DFT results

PET-OMat-S (machine-learned potential) run on Sc2InAlN4 (P4mm) (remark: without LO-TO splitting) finished: top zone-centre optical mode = 725 1/cm
HSE06 run on CsNa2I3 (#164) finished: V/N = 41.4 Å³/atom
MS0 run on Mg3BN3 (#123), -0.8% biaxial strain in the (001) plane finished: strain energy per atom = 1.554 meV atom⁻¹, average in-plane normal stress (+ tensile, − compressive) = -2.488 GPa
HSE06 run on Ba2RuInO6 (#225) (remark: not the ground state) finished: V/N = 13.7 Å³/atom; vs experiment: Ba2RuInO6 (P-3m1): volume = 14.34 Å³/atom (diffraction)
r2SCAN+SOC run on Ga3InAsSb2P (Pm) finished: V/N = 26.4 Å³/atom
PBE0 run on Rb2NaInI4 (#10), +1.5% biaxial strain in the (100) plane finished: computed minimum direct energy gap = 4.275 eV
SCAN+rVV10 run on LaCuIn (#194) (remark: doubtful: it relaxed to a cell whose proportions differ from the given one's by over 8%) finished: V/N = 24.3 Å³/atom
LDA run on Ti2RuMoN2 (#44) finished: electronic density of states near the Fermi level (within about 0.2 eV) = 0.398 states/eV per atom
SCAN run on TaPd (#129) finished: V/N = 16.1 Å³/atom
HSE06 run on In2CO (#166) finished: electronic density of states near the Fermi level (within about 0.2 eV) = 0.070 states/eV per atom
PBEsol run on NbWRu6Si4 (#139), +1% uniaxial strain along [001], other dimensions held finished: average nearest-neighbor distance = 2.529 Å, shortest Nb–neighbor distance in the first coordination shell = 2.778 Å, longest Nb bond length in the first coordination shell = 3.268 Å
HSE06 run on HgYAuGa (#216) finished: formation energy = -0.51 eV per atom